{"compound": "monoclinic Sr₉Fe₅WO₂₁", "space_group": "Cm", "method": "r2SCAN+U", "remark": "the magnetic order is undecided", "highest magnetic moment on any atom [Bohr magnetons]": 3.85, "net magnetization [T]": 0.00, "absolute spin polarisation at the Fermi level [%]": 0.00, "ferromagnetic stabilization energy relative to the lowest competing magnetic order [meV per magnetic atom]": -37}
{"compound": "orthorhombic La₂Pd₂Al", "space_group": "Immm", "method": "r2SCAN", "shear modulus [GPa]": 25, "tensile modulus [GPa]": 69}
{"compound": "VO(AsO4)", "space_group": "P-1", "method": "r2SCAN+rVV10", "V/N [Å³ per atom]": 11.8, "experimental value": "VO(AsO4) (P21/c): volume = 11.92 Å³/atom (298 K, diffraction)"}
{"compound": "monoclinic GeSi₂O₆", "space_group": "C2", "method": "DD-r2SCANH with spin-orbit coupling", "difference between the lowest direct and fundamental band gaps (E_dir − Eg) in DD-r2SCANH [eV]": 0.13}
{"compound": "hexagonal SrHfN₂", "space_group": "P6₃/mmc", "method": "r2SCAN", "shear modulus [GPa]": 117, "tensile modulus [GPa]": 283}
{"compound": "cubic Li₂CuP", "space_group": "F4̄3m", "method": "HSE06", "formation energy [eV atom⁻¹]": -0.58}
{"compound": "cubic Mg₃GeN(100)", "space_group": "Pm3̄m", "method": "r2SCAN", "specific surface energy [J/m²]": 0.92}
{"compound": "tetragonal Ba₄Fe₂Hf₂O₁₁", "space_group": "P4/mmm", "method": "r2SCAN", "highest magnetic moment on any atom [Bohr magnetons]": 3.59, "net magnetization [T]": 0.00, "ferromagnetic stabilization energy relative to the lowest competing magnetic order [meV per magnetic atom]": -211}